| compound | space group | case | method | remark | result | experimental value |
|---|---|---|---|---|---|---|
| M'-yttrium tantalate | P2/c, #13 | [010], [001] shear strain component = +3.6% | MGGAC | - | electron effective mass 1.81 m₀ | - |
| Cd2HfTiO6 | R3 | +3% uniaxial strain along [0001], other dimensions held | HSE06 | doubtful | orientationally averaged effective hole mass (harmonic average) 1.707 m₀ | - |
| scandium hafnium gold silicide (ScHfAu₄Si₂) | Amm2, #38 | - | SevenNet-0 (machine-learned potential) | doubtful: it relaxed to a cell whose proportions differ from the given one's by over 8%; without LO-TO splitting | top zone-centre optical mode 290 cm-1 | - |
| Hf-Ag-Zn compound HfAgZn₂ | Fm3̄m, #225 | - | HSE06 | - | bulk modulus 107 GPa | - |
| Ru-Ni-Co compound RuNi₃Co₂ | P3m1, #156 | - | PBEsol | doubtful: two programs disagree under PBEsol | total magnetic moment per atom 0.71 Bohr magnetons per atom | - |
| UNCl (uranium nitride chloride) | P4/nmm, #129 | uniaxial strain ε = +3% along [001] | v2-sregTM | doubtful | DOS within ~0.2 eV of E_F 0.783 states/eV per atom; spin polarization around the Fermi energy 100 % | - |
| thallium cobalt fluoride (TlCoF₆) | R3̄, #148 | - | PBEsol+DMFT | - | largest screened d-shell local moment in the paramagnetic phase 3.805 μ_B; max. instantaneous d moment 3.829 μ_B | - |
| Ti3NbSi2 | Cmme | - | PET-OMat-S (machine-learned potential) | - | cell volume per atom 15.8 Å^3/atom | - |
| Ca-Cu-Mg-Zn compound Ca₃Cu₇MgZn | R3̄m, #166 | R3̄m configuration, 100% heteroatomic pairs | PBEsol | - | polycrystalline P-wave velocity 4.482 km/s; transverse elastic wave velocity in the polycrystal 2.192 km/s; Debye temperature (elastic) 288.1 K | - |
| PdIr6Sn4 | P3m1 | - | PBEsol | - | mass density 15.42 g/cm3; mean NN distance 2.624 Å; unit cell dimension a 4.422 Å; c-axis lattice parameter 11.04 Å; average distance from the Ir site to its first coordination shell 2.855 Å | - |
| NaSeO₄ | P1̄, #2 | - | r2SCAN | - | cell volume per atom 14.1 Å^3/atom | - |
| palladium indium tin antimonide (Pd₆In₂SnSb) | P6̄m2, #187 | - | SevenNet-0 (machine-learned potential) | - | formation energy -0.48 eV per atom | - |
| Ti2NbSiGe5 | C2 | at 8 GPa | HSE03 | - | DOS within ~0.2 eV of E_F 0.260 states/eV per atom | - |
| titanium vanadium boride (TiVB₂) | Pmc2₁, #26 | external pressure of 10 GPa | BEEF-vdW | - | DOS within ~0.2 eV of E_F 0.429 states/eV per atom | - |
| magnesium niobium sulfide (Mg₄Nb₂S₉) | P6₃/m, #176 | - | r²SCANh | - | calculated band gap E_g 2.47 eV | - |
| Sr2ScRuO6 | P-1 | - | HSE06 | - | maximum atom-resolved spin moment 2.139 μ_B | Sr2ScRuO6 (P21/c): ordered moment = 1.97 μB (for Ru, 3 K, neutron powder diffraction) |